When AuZrMg2 [P4/mmm] is calculated with r²SCAN (remark: the magnetic order is undecided), the net spin moment is 0.00 μB/atom.
When GeNb2O7 [Pnma] is calculated with r²SCAN+rVV10, the net spin moment is 0.00 μB/atom.
When IrNi3O5 [Pca21] is calculated with r²SCAN+U, the net spin moment is 0.00 μB/atom.
We ran HSE06 on Rb3AsTeS3 [Pnma] and found that its net spin moment is 0.00 μB/atom.
When ZrCr2ZnSe6 [Cm] is calculated with r²SCAN+rVV10, the net spin moment is 0.00 μB/atom.
We ran PBEsol on Be4MoTi [P63/mmc] (remark: the magnetic order is undecided) and found that its net spin moment is 0.06 μB/atom.
When Cr9Si7 [P312] is calculated with r²SCAN, the net spin moment is 0.00 μB/atom.
When TiBa2SiO6 [R-3m] is calculated with r²SCAN, the net spin moment is 0.00 μB/atom.
When Mg9Bi2Te6 [C2] is calculated with rev-vdW-DF2, the net spin moment is 0.00 μB/atom.
When Fe5B2P [I4/mcm] is calculated with r²SCAN, the net spin moment is 1.39 μB/atom. Experiment gives it a saturation moment per atom of 1.075 μB (tetragonal Cr5B3-type, single crystal, magnetisation).
When CuAg3F6 [P21/c] is calculated with r²SCAN, the net spin moment is 0.00 μB/atom.
We ran r²SCAN on Ga2B [P2/m] and found that its net spin moment is 0.00 μB/atom.